| crystal | space group | system | functional | remark | result | measured |
|---|---|---|---|---|---|---|
| ScV2N2Br | P-6m2 | - | SevenNet-l3i5 (machine-learned potential) | - | V/N 14 Å³/atom | - |
| TiSi | - | (010) film, about 9 Å thick, with C for the outermost Si | GGA-PBE | - | vacuum work function 2.8 eV | - |
| In<sub>3</sub>AsP<sub>2</sub> | Cmc2<sub>1</sub> | - | GGA-PBEsol | - | ΔE<sub>f</sub> -0.2 eV/atom | - |
| CaF2-type Al<sub>2</sub>Pt(110) surface | - | 8.4 Å film | rSCAN | - | density of states within about 0.2 eV of the Fermi energy 0.378 states/eV per atom | - |
| InScO<sub>3</sub> | R3c | - | LDA | - | electron effective mass m* 0.40 m₀ | - |
| CdSb | Pbca | - | GGA-PBE | - | V/N 30 Å³/atom | volume = 28.46 Å³/atom (diffraction) |
| Hf1 S3 Se1 Ta1 | #156 | yttrium atom occupying a hafnium lattice site, 1/4 substitution | optB88-vdW | doubtful: it includes the strain energy of another functional's geometry | substitution energy E<sub>sub</sub> 0.2 eV | - |
| SnIn<sub>3</sub>Au<sub>2</sub>(11-20) surface | R3m | 9.3 Å film | GGA-PBEsol | - | surface formation energy 0.7 J m-2 | - |
| Pb<sub>2</sub>Li<sub>7</sub> | Cmmm | antimony on the lead site (next to 13 Li and 1 Pb), 1 in 8 | r²SCAN | - | density of states within about 0.4 eV of the Fermi energy 0.210 states/eV per atom | - |
| ZrHfSi<sub>2</sub>(100) surface | Pmn2<sub>1</sub> | 5.6 Å film | GGA-PBE | doubtful: it includes the strain energy of another functional's geometry | surface formation energy 1.8 J m-2 | - |
| w-BN(10-10) surface | - | 11.1 Å film | GGA-PBE | - | ionization potential 6.4 eV | - |
| La4Pt4BiSb3 | P-43m | - | GGA-PBEsol | - | aggregate shear-wave velocity V<sub>S</sub> 1.823 km/s; θ<sub>D</sub> from the mean sound velocity 205.5 K | - |
| TiZrHf<sub>2</sub>O<sub>8</sub> | Cmm2 | neutral oxygen vacancy (site 4 of 4), 24-atom cell, from the pure elements | GGA-PBE | - | defect formation enthalpy ΔH<sub>f</sub> 6.2 eV | - |
| zinc-blende CdO | - | - | PBE+D3 | - | ΔE<sub>f</sub> -1.1 eV/atom | CdO (NaCl structure, Fm-3m): formation enthalpy = -61 kcal/mol |
| PdPtSi<sub>2</sub>(010) surface | P2<sub>1</sub>/m | 3.6 Å film | PET-OMat-S (machine-learned potential) | - | surface formation energy 1.1 J m-2 | - |
| Mg<sub>5</sub>PbTe<sub>2</sub>Se<sub>4</sub> | Cm | - | GGA-PBEsol | - | ΔE<sub>f</sub> -0.9 eV/atom | - |
| PbSnSe2Te | R3m | - | SevenNet-l3i5 (machine-learned potential) | doubtful: it includes the strain energy of another functional's geometry | ΔE<sub>f</sub> -0.3 eV/atom | - |
| Cu<sub>2</sub>O | P4<sub>2</sub>/nnm | nitrogen on the oxygen site, under +0.8% of biaxial strain in the (001) plane, 1 in 8 | SevenNet-0 (machine-learned potential) | - | substitution energy E<sub>sub</sub> 2.3 eV | - |
| GaN | Cmc2<sub>1</sub> | tin on the gallium site, under -1.2% of biaxial strain in the (11-20) plane, 1 in 16 | GGA-PBEsol | - | theoretical maximum gap around the Fermi energy 1.638 eV; theoretical HOMO-LUMO gap 0.000 eV | undoped GaN (hexagonal): band gap = 3.4 eV (298 K, direct, approximate) |
| theta-CuGa2 | P4/mmm | Li substituting for Cu, 1 in 8 | r²SCAN | - | density of states within about 0.4 eV of the Fermi energy 0.227 states/eV per atom | - |
| α-NiS(11-20) surface | P6<sub>3</sub>/mmc | 6.8 Å film | LDA | - | surface formation energy 0.9 J m-2 | - |
| HfO<sub>2</sub>(100) surface | P4<sub>2</sub>/nmc | 8.8 Å film | LDA | - | ionization potential 5.4 eV | - |
| Sn<sub>2</sub>PbBaF<sub>8</sub> | C2/m | sheet, 2 layers | HSE06@PBE | - | EA 1.7 eV | - |
| B2 AuZn | - | neutral zinc vacancy, 32-atom cell | r²SCAN | - | average outward movement of the atoms coordinating the defect site -0.044 Å; largest host-atom relaxation distance 0.044 Å | - |